Calculated properties

BaSrSiS4 in P21/m / r2SCAN meta-GGA / ΔHf: -1.87 eV per atom
Zn3Co2Hf3 in Cmcm / r2SCAN meta-GGA / ΔHf: -0.15 eV per atom
Os2Zr4C in Fd-3m / r2SCAN meta-GGA / ΔHf: -0.58 eV per atom
SnHgCu2Te2Se2 in C2 / HSE06+D3 / ΔHf: -0.26 eV per atom
Nb2LiO5 in Cmcm / r2SCAN meta-GGA / ΔHf: -2.76 eV per atom
L12 ScPt3 in Pm-3m / r2SCAN meta-GGA / ΔHf: -1.12 eV per atom; vs lab value: formation enthalpy = -380 kJ/mol
HgRb2Te2 in Ibam / optB86b-vdW / ΔHf: -0.77 eV per atom
LiSO3F in C2/m / r²SCAN+rVV10 / ΔHf: -1.96 eV per atom
HfNa2Cl6 in R-3 / r²SCAN+rVV10 / ΔHf: -2.19 eV per atom; vs lab value: HfNa2Cl6 (phase not stated): formation enthalpy = -1857 kJ/mol (298 K)
NiSnS in Pca21 / r²SCAN+rVV10 / ΔHf: -0.46 eV per atom
Sc4SeS2 in R-3m / r²SCAN+rVV10 / ΔHf: -1.76 eV per atom
Al8YLa7O24 in Pm-3m / HSE06 hybrid DFT / ΔHf: -3.42 eV per atom
Mg7HgCd8Te8Se8 in P1 / HSEsol / ΔHf: -0.86 eV per atom
SmCoAsO in P4/nmm / r2SCAN meta-GGA / ΔHf: -1.95 eV per atom
CdAg3SbSi2Se5 in P1, nonmagnetic calculation / r²SCAN+rVV10 / ΔHf: -0.25 eV per atom
Ag16AlB15Se32 in I-4 / r²SCANh / ΔHf: -0.19 eV per atom